DFT results

Q: What does r²SCAN give for Ba2FInO3 (P4/nmm)?
A: The root mean square atomic displacement (Ba, ∥ c, 298 K) is 0.081 Å, the √⟨u_⊥c²⟩ of Ba at 298 K is 0.097 Å, the root mean square atomic displacement (In, ∥ c, 298 K) is 0.087 Å, the √⟨u_⊥c²⟩ of In at 298 K is 0.067 Å, the root mean square atomic displacement (O, ∥ c, 298 K) is 0.123 Å and the √⟨u_⊥c²⟩ of O at 298 K is 0.111 Å.

Task: estimate the r²SCAN result for BaMo2O12P2 (P2_1/c).
Answer: hull distance 0.0 meV per atom, crystal binding energy relative to isolated atoms 5.64 eV atom⁻¹ and theoretical density 4.22 g/cm3

Q: What does r2SCAN+U give for NaCr3O8 (C2/m) (at 300 K)?
A: The lattice contribution to the thermal conductivity parallel to a is 1.9 W/m-K, the lattice thermal conductivity along the b axis is 4.4 W/m-K and the lattice thermal conductivity along the c axis is 1.3 W/m-K.

Task: estimate the r2SCAN+rVV10 and r2SCAN result for Cd2HgS3 (Cc) (remark: signs depend on the cell's orientation).
Answer: piezoelectric tensor component e11 0.36 C/m2, piezoelectric tensor component e12 -0.37 C/m2, piezoelectric tensor component e13 0.02 C/m2, piezoelectric tensor component e15 0.26 C/m2, piezoelectric tensor component e24 0.26 C/m2 and piezoelectric tensor component e26 -0.35 C/m2

Q: What does r2SCAN+rVV10 give for Bi2O10Te2W (C2/c)?
A: The vibrational Helmholtz energy A_vib at 50 K is 61 meV per atom, the vibrational Helmholtz energy A_vib at 100 K is 58 meV per atom, the vibrational Helmholtz energy A_vib at 200 K is 46 meV per atom, the vibrational Helmholtz energy A_vib at 298 K is 25 meV per atom, the vibrational Helmholtz energy A_vib at 600 K is -75 meV per atom and the vibrational Helmholtz energy A_vib at 1000 K is -264 meV per atom.

Task: estimate the HSE06 with spin–orbit coupling result for titanium(IV) sulfide (TiS2) (R-3m).
Answer: intrinsic carrier conc. (T = 300 K) 2.2e+14 per cm³, intrinsic carrier conc. (T = 600 K) 2.7e+17 per cm³ and intrinsic carrier conc. (T = 900 K) 3.9e+18 per cm³

Q: What does r2SCAN+U give for O12P3V2 (P-1)?
A: The vibrational Helmholtz energy A_vib at 50 K is 94 meV per atom, the vibrational Helmholtz energy A_vib at 100 K is 93 meV per atom, the vibrational Helmholtz energy A_vib at 200 K is 87 meV per atom, the vibrational Helmholtz energy A_vib at 298 K is 74 meV per atom, the vibrational Helmholtz energy A_vib at 600 K is 5 meV per atom and the vibrational Helmholtz energy A_vib at 1000 K is -137 meV per atom.

Q: What does r²SCAN give for F6InNb (Fm-3m) (remark: has imaginary modes; without LO-TO splitting)?
A: The highest Γ-point phonon frequency is 667 cm^-1.

Task: estimate the r²SCAN result for AsBe2Ge2P3 (C2) (600 K).
Answer: median free path of the heat carriers 200 nm, median v_g of heat-carrying phonons 3.4 km s⁻¹ and median relaxation time of heat-carrying phonons 50 ps

Task: estimate the r2SCAN+rVV10 result for P2S8Ti (P-4n2).
Answer: mean Ti on-site force constant 209 N/m, mean P on-site force constant 368 N/m and mean S on-site force constant 166 N/m

Q: What does r2SCAN+rVV10 give for Al2S2Se2Sr (Cccm) (600 K)?
A: The frequency at 50% cumulative lattice thermal conductivity is 45 cm^-1 and the frequency at 90% cumulative lattice thermal conductivity is 164 cm^-1.

Q: What does r²SCAN give for Nb3Ge2 (P4/mbm)?
A: The resistivity ρ at 300 K is 64.0 μΩ-cm.

Task: estimate the r²SCAN result for AcAl3O7Sr (Cmm2) (600 K).
Answer: 50% thermal conductivity accumulation frequency at 100 nm grain size 61 cm^-1 and 90% thermal conductivity accumulation frequency at 100 nm grain size 420 cm^-1

Task: estimate the r²SCAN result for Li2ZnSiO4 (P21/c) (at 300 K).
Answer: cubic anharmonic force as a percentage of the harmonic force at classical thermal displacements 16, Γ_4ph as a percentage of Γ_total for heat-carrying phonons 5 and percentage of lattice thermal conductivity from wave-like tunnelling 4

Task: estimate the r2SCAN with spin–orbit coupling result for P4Sr3Zn2 (C2/m) (remark: The undoped crystal's own electrons and holes change the coefficient by 10 μV/K or more up to 10²⁰ per cm³ at 300 K, up to 10²⁰ at 600 K and up to 10²⁰ at 900 K, and the second set's often at heavier doping and lower temperature too. Those values, of which some even have their sign reversed, hang on the overlap, and on giving electrons and holes the same relaxation time. r2SCAN can close a real gap. HSE06 gives these bands a gap of 0.26 eV).
Answer: intrinsic carrier conc. (T = 300 K) 5.1e+19 per cm³, intrinsic carrier conc. (T = 600 K) 8.7e+19 per cm³ and intrinsic carrier conc. (T = 900 K) 1.3e+20 per cm³

Q: What does HSE06 with spin–orbit coupling give for p-type transport in Ba3O6Y2 (I4/mmm)?
A: The Seebeck coefficient at 600 K and a carrier concentration of 1e+18 cm⁻³ is 690 uV/K, the Seebeck coefficient at 600 K and a carrier concentration of 1e+19 cm⁻³ is 492 uV/K, the Seebeck coefficient at 600 K and a carrier concentration of 1e+20 cm⁻³ is 300 uV/K and the Seebeck coefficient at 600 K and a carrier concentration of 1e+21 cm⁻³ is 155 uV/K.

Task: estimate the r2SCAN with spin–orbit coupling result for CB electrons in H3LiO5S (Pna2_1).
Answer: Seebeck coefficient at room temperature and a carrier concentration of 1e+18 cm⁻³ -425 uV/K, Seebeck coefficient at room temperature and a carrier concentration of 1e+19 cm⁻³ -233 uV/K and Seebeck coefficient at room temperature and a carrier concentration of 1e+20 cm⁻³ -79 uV/K

Task: estimate the r²SCAN result for CaIn4Ni2Sr (Amm2).
Answer: ħω_p,a 4.9 eV, plasma energy ħω_p in the b direction 4.2 eV and c-axis plasma frequency 3.3 eV

Task: estimate the r²SCAN result for LaO9Ta3 (Pnma).
Answer: rms displacement of La along the a axis at 298 K 0.069 Å, √⟨u_b²⟩ of La at 298 K 0.061 Å, root mean square atomic displacement (La, ∥ c, 298 K) 0.103 Å, rms displacement of Ta along the a axis at 298 K 0.056 Å, √⟨u_b²⟩ of Ta at 298 K 0.070 Å and root mean square atomic displacement (Ta, ∥ c, 298 K) 0.056 Å

Q: What does r2SCAN+rVV10 give for SnTe2Se6 (C2/m) (at 300 K)?
A: The median phonon group velocity (heat-carrying modes, κ_max direction) is 1.6 km s⁻¹ and the median heat-carrier lifetime in the most thermally conductive direction is 12 ps.

Task: estimate the r²SCAN result for Cu3Nb2O8 (P-1) (remark: without LO-TO splitting).
Answer: highest Γ-point phonon frequency 796 cm^-1
When it is measured, the highest zone-centre phonon is 886 cm⁻¹ (powder, 295 K, Raman).

Task: estimate the r²SCAN result for γ-Bi2MoO6 (300 K).
Answer: lattice contribution to the thermal conductivity parallel to a 1.8 W/m-K, lattice thermal conductivity along the b axis 1.1 W/m-K and lattice thermal conductivity along the c axis 2.1 W/m-K

Q: What does r²SCAN give for triclinic CaGe2O5 (remark: without LO-TO splitting)?
A: The highest Γ-point phonon frequency is 875 cm^-1.

Task: estimate the r²SCAN result for Ag2InS4Sc (I-4).
Answer: ordinary index of refraction n_o (E ⊥ c) 2.454 and index of refraction for c-polarized light 2.445